DFT results

Ni3AgAu2In6 [R-3], +1.5% biaxial strain in the (0001) plane by PBEsol => min. optical phonon freq. at Γ (imag. as negative) 57.90 1/cm
Cu3AlGa2S6 [C2/m] by PBEsol => ΔHf -0.51 eV atom⁻¹
LT-PtTiGe, at p = 5 GPa by r2SCAN => atomic volume 17.1 Å3/atom
CuAgB2Se4 [P-1] by optB88-vdW => near-Fermi-level density of states (DOS, window half-width ≈ 0.4 eV) 0.209 states/eV per atom
Ti3Mn [Immm] by r2SCAN => near-Fermi-level density of states (DOS, window half-width ≈ 0.2 eV) 0.712 states/eV per atom, mean Fermi velocity ⟨vF⟩ 3.076 10⁵ m/s
cesium silver iodide CsAg2I3 [Immm] by HSE06 => atomic volume 39.7 Å3/atom [measured: CsAg2I3 (Pnma): volume = 39.52 Å³/atom (diffraction)]
perovskite LuLaO3, under biaxial strain of +1% in the (001) plane by PET-MAD-S 1.6 (machine-learned potential) => strain energy 2.033 meV atom⁻¹, average in-plane stress (tensile positive) 2.225 GPa
Sr-Ni-Ag-Zn compound SrNiAgZn2 [Cmcm] by MACE-MPA-0 (machine-learned potential) => modulus of rigidity (Hill average) 16.46 GPa, E_Hill 44.46 GPa, Poisson's ratio (Hill) 0.350, polycrystalline longitudinal sound velocity 3.382 km s⁻¹, aggregate shear-wave velocity VS 1.623 km s⁻¹, θD from the mean sound velocity 198.6 K
calcium lead oxide Ca3PbO5 [P-43m] by BEEF-vdW => ΔHf -2.15 eV atom⁻¹
Ag-Ni compound AgNi5 [Pmmm] by HSEsol (remark: doubtful: the cell isn't fully relaxed) => near-Fermi-level density of states (DOS, window half-width ≈ 0.2 eV) 0.281 states/eV per atom, spin polarisation near the Fermi level -24.57 %, largest on-site spin moment 0.932 Bohr magnetons
AgGaGeO4 [I-4], on the lattice of AgAlGeO4 by HSE06 => calculated minimum vertical band gap 3.288 eV
K4SiGeP4 [I222], uniaxial strain ∥ [001]: +2%, transverse dimensions constant by r2SCAN (remark: without LO-TO splitting) => ω_max(Γ) 444 1/cm
chalcopyrite AlAgSe2 [I-42d], [001] axis strained uniaxially by -1% by r2SCAN => static relative permittivity 8.5
Sr-Ag-Ga compound SrAg5Ga [I-4m2] by r2SCAN => electrical resistivity at 300 K 25.5 μΩ·cm
thallium niobium selenide Tl3NbSe4 [I-43m] by HSE06 => calculated minimum vertical band gap 2.898 eV
TiRuFeGe [F-43m] by PET-OMat-S (machine-learned potential) => atomic volume 13.2 Å3/atom
V-Pt compound V2Pt3 [I4/mmm] by r2SCAN => calculated band gap Eg 0.00 eV
Zn3Sb6Se2S [Cm] by rVV10 (remark: doubtful: it relaxed to a cell whose proportions differ from the given one's by over 8%) => ΔHf -0.25 eV atom⁻¹
VSeCl [C2/m], same cell size and shape as VSCl by PBEsol => magnetization M 0.11 μ_B/atom
Ru-Sn compound RuSn2 [I4/mcm], under biaxial strain of -1.6% in the (100) plane by PBEsol => atomic volume 18.8 Å3/atom [measured: unstrained RuSn2 (I4/mcm): volume = 19.37 Å³/atom (diffraction)]
Li2Cd2PSb [R3m] by r2SCAN => modulus of rigidity (Hill average) 29.97 GPa, E_Hill 74.59 GPa, elastic stiffness constant C11 87.48 GPa, elastic stiffness constant C12 30.62 GPa, elastic stiffness constant C13 25.79 GPa
tungsten ruthenium silicide WRuSi2 [P-6m2] by PET-OMAD-S (machine-learned potential) (remark: without LO-TO splitting) => ω_max(Γ) 459 1/cm
barium rhodium phosphide BaRh2P2 [I4/mmm] by r2SCAN => lattice constant a 3.938 Å, c-axis lattice parameter 12.79 Å, mass density 6.785 g cm⁻³, mean nearest-neighbour distance 2.553 Å [measured: a = 3.939, c = 12.576 Å (ThCr2Si2-type tetragonal, ceramic, 300 K, powder XRD)]
ZnCu2GeTe4 [I-4], under biaxial strain of -1.5% in the (001) plane by PBEsol => atomic volume 26.2 Å3/atom
zirconium molybdenum tungsten silicide Zr3MoW2Si3 [Amm2] by PBEsol => min. optical phonon freq. at Γ (imag. as negative) 107.3 1/cm
zirconium vanadium carbide ZrV5C6 [P4/mmm], same cell size and shape as ZrTi5C6 by HSE12 => near-Fermi-level density of states (DOS, window half-width ≈ 0.4 eV) 0.434 states/eV per atom
ZnSiN2 [R-3m], [0001] axis strained uniaxially by +1.6% by PBEsol => average transverse strain -0.223 %
B3P2Sb [Imm2], at p = 6 GPa by MS-B86bl => calculated minimum vertical band gap 0.778 eV
AgBaSeF [P4/nmm], uniaxial strain ∥ [100]: +3%, transverse dimensions constant by PET-OMAD-S+D3(BJ) (machine-learned potential) (remark: without LO-TO splitting) => ω_max(Γ) 256 1/cm
SrCa2Mg6N6 [P-31m] by PBEsol => mean electronic dielectric constant ε∞ 5.899, lattice thermal conductivity (κxx + κyy + κzz)/3 at room temperature 8.090 W/m·K, in-plane (⊥ c) lattice thermal conductivity at room temperature 8.670 W/m·K, lattice thermal conductivity κL along c at room temperature 6.928 W/m·K, average lattice thermal conductivity of the isotopically pure crystal at room temperature 8.196 W/m·K, n∞ (orientational average) 2.429
Sn2AlNbO6 [Pmm2] by LDA (remark: doubtful) => me* 0.88 m₀
Hf3CN2 [Immm], same cell size and shape as Hf3BN2 by PBEsol (remark: without LO-TO splitting) => ω_max(Γ) 590 1/cm